{"compound": "monoclinic HfO₂", "method": "PBEsol", "remark": "without LO-TO splitting", "highest phonon wavenumber at q = 0 (without LO–TO splitting) [cm⁻¹]": 768, "experiment": "highest zone-centre phonon 773 cm⁻¹ (Raman scattering)"}
{"compound": "cubic Ag₂SeBr₆", "space_group": "Fm-3m, No. 225", "method": "PBE", "remark": "without LO-TO splitting", "highest phonon wavenumber at q = 0 (without LO–TO splitting) [cm⁻¹]": 219}
{"compound": "CsCl-type FeCo", "method": "PBEsol", "remark": "without LO-TO splitting", "highest phonon wavenumber at q = 0 (without LO–TO splitting) [cm⁻¹]": 258}
{"compound": "cubic AgMo₃", "space_group": "Pm-3n, No. 223", "method": "EAM (force field)", "remark": "without LO-TO splitting", "highest phonon wavenumber at q = 0 (without LO–TO splitting) [cm⁻¹]": 323}
{"compound": "cubic CdIr₃N", "space_group": "Pm-3m, No. 221", "method": "PET-OMat-S (machine-learned potential)", "remark": "without LO-TO splitting", "highest phonon wavenumber at q = 0 (without LO–TO splitting) [cm⁻¹]": 212}
{"compound": "TaRe3S4Te4", "space_group": "R3m", "method": "PET-MAD-S 1.6 (machine-learned potential)", "remark": "without LO-TO splitting", "highest phonon wavenumber at q = 0 (without LO–TO splitting) [cm⁻¹]": 391}
{"compound": "trigonal ordered BiTe₀.₅Se₀.₅", "space_group": "P3m1, No. 156", "method": "GFN1-xTB (tight binding)", "remark": "without LO-TO splitting", "highest phonon wavenumber at q = 0 (without LO–TO splitting) [cm⁻¹]": 212}
{"compound": "cubic CoAl₃", "space_group": "Pm-3m, No. 221", "method": "PET-OMat-S (machine-learned potential)", "remark": "without LO-TO splitting", "highest phonon wavenumber at q = 0 (without LO–TO splitting) [cm⁻¹]": 399}
{"compound": "tetragonal ordered CdS₀.₄Se₀.₄Te₀.₂", "space_group": "I-4m2, No. 119", "method": "PBEsol+D3", "remark": "without LO-TO splitting", "highest phonon wavenumber at q = 0 (without LO–TO splitting) [cm⁻¹]": 298}
{"compound": "trigonal Hf₂Si₄CGe₅", "space_group": "P3m1, No. 156", "method": "PET-OMat-S (machine-learned potential)", "remark": "without LO-TO splitting", "highest phonon wavenumber at q = 0 (without LO–TO splitting) [cm⁻¹]": 570}
{"compound": "trigonal ordered Ga₀.₅Al₀.₅P", "space_group": "P3m1, No. 156", "method": "PET-MAD-S 1.6 (machine-learned potential)", "remark": "without LO-TO splitting", "highest phonon wavenumber at q = 0 (without LO–TO splitting) [cm⁻¹]": 435}
{"compound": "Pb2ZnSe3", "space_group": "P-3m1", "method": "PET-MAD-S 1.6 (machine-learned potential)", "remark": "without LO-TO splitting", "highest phonon wavenumber at q = 0 (without LO–TO splitting) [cm⁻¹]": 168}